DFT results

- BaP2B2O7 (R-3m): DFT (r2SCAN) (remark: without LO-TO splitting) top optical phonon 1354 cm-1
- Ru3Ir (Pmm2): DFT-PBEsol energy of formation -0.05 eV/atom
- ordered RbLiMg0.5Zn0.5Se2 (C222): optB86b-vdW energy of formation -1.23 eV/atom
- L12 PtFe3, +2.4% biaxial strain in the (110) plane: DFT-PBEsol lowest optical phonon at the zone centre (negative if imaginary) 127.6 cm⁻¹
- Cd2MgS3 (I-4m2), +0.5% uniaxial strain along [001]: PET-OMAD-S (machine-learned potential) energy relative to the unstrained cell 0.047 meV/atom, uniaxial stress, positive in tension 0.130 GPa
- Cu2BaTe2 (P-3m1), on the lattice of SrCu2Te2: hybrid DFT (HSE06) lowest optical phonon at the zone centre (negative if imaginary) 41.58 cm⁻¹
- ordered TiS0.5Se0.5Te (P3m1): r2SCAN+rVV10 bulk modulus 32 GPa
- AuSr2Sb (Amm2): DFT (r2SCAN) volume 32.2 Å³/atom
- RuAl3 (P-3m1): vdW-DF-cx (remark: doubtful) mean Fermi velocity 5.541 10⁵ m/s
- Hf3N2 (C2/m): optB86b-vdW density of states within about 0.4 eV of the Fermi level 0.357 states/eV per atom
- Be5Ti (P6/mmm): DFT-PBEsol calculated band gap 0.00 eV
- TaGe2 (tantalum digermanide) (Fddd): DFT (r2SCAN) (remark: without LO-TO splitting) top optical phonon 274 cm-1
- CuTiHf (I4mm): DFT-PBEsol energy of formation -0.13 eV/atom
- Ge3Sn6C (R3m), at 1.5 GPa: hybrid DFT (HSE06) density of states within about 0.2 eV of the Fermi level 0.104 states/eV per atom
- AlInZn3S6 (R3m): evGW0@r2SCAN calculated smallest direct gap 0.963 eV
- Ga2S5 (C2/m): SevenNet-0+D3(BJ) (machine-learned potential) bulk modulus 31 GPa
- ordered CdS0.25Se0.75 (R3m): HISS calculated band gap 1.95 eV
- Rb2K2Na4Se3S (I4mm): SevenNet-0 (machine-learned potential) bulk modulus 19 GPa
- CdHg3ZnSe5 (Imm2), at 2 GPa: DFT-PBEsol volume 26.4 Å³/atom
- L12 SnNi3 (Pm-3m), +1.5% biaxial strain in the (001) plane: HSE12 volume 12.6 Å³/atom; vs experimental value: unstrained SnNi3 (Pm-3m): volume = 13.03 Å³/atom (diffraction)
- Cu2SrO2 (I41/amd), +1.5% biaxial strain in the (001) plane, other dimensions held: DFT-PBEsol energy relative to the unstrained cell 2.513 meV/atom, mean in-plane stress, positive in tension 2.094 GPa
- GaIr3Lu2 (R-3m): DFT-PBEsol elastic constant C33 313.3 GPa, elastic constant C44 52.68 GPa, Drude plasma energy (mean over directions) 4.177 eV, Drude plasma energy (in the basal plane) 3.382 eV, Drude plasma energy (along c) 5.427 eV, resistivity times mean free path, ρλ (mean over directions) 13.19 10⁻¹⁶ Ω m²
- InAlPAs (Pmm2): PBEsol+D3(BJ) (remark: doubtful: it includes the strain energy of another functional's geometry) energy of formation -0.28 eV/atom
- GaInO3 (Cmc21), +1.5% uniaxial strain along [100], other dimensions held: MACE-MPA-0+D3(BJ) (machine-learned potential) lowest optical phonon at the zone centre (negative if imaginary) 69.89 cm⁻¹
- CdBeSe2 (P-4m2): DFT (r2SCAN) calculated smallest direct gap 2.031 eV
- Sr2H3F (Pn-3m): DFT (r2SCAN) hole mass (harmonic mean over directions) 0.460 m_e, shear modulus (Hill average) 29.57 GPa, Young's modulus (Hill average) 73.00 GPa, highest zone-centre vibration of the computed cell 1009 cm⁻¹, energy of mixing from SrF2 and SrH2 in the Fm-3m structure -1.178 meV/atom, Poisson's ratio (Hill average) 0.234
- Sn4S2TeSe (Pm): SCAN hole mass (harmonic mean over directions) 0.320 m_e
- LiNi4Sb (C2/m): MACE-MPA-0 (machine-learned potential) bulk modulus 140 GPa
- Al7N2P5 (R3m): r2SCAN+D4 energy of formation -0.71 eV/atom
- CoKTe2 (R3m): hybrid DFT (HSE06) calculated smallest direct gap 1.529 eV, hole mass (harmonic mean over directions) 0.361 m_e
- ZrSr2Ba4O8 (I4/mmm): r2SCAN+D3(BJ) mean electron mass 0.62 m_e
- Ba2Au2Sn (Immm), -1.5% biaxial strain in the (100) plane: DFT (r2SCAN) longest distance from Ba to its first shell of neighbours 4.153 Å, strain normal to the (100) plane 1.489 %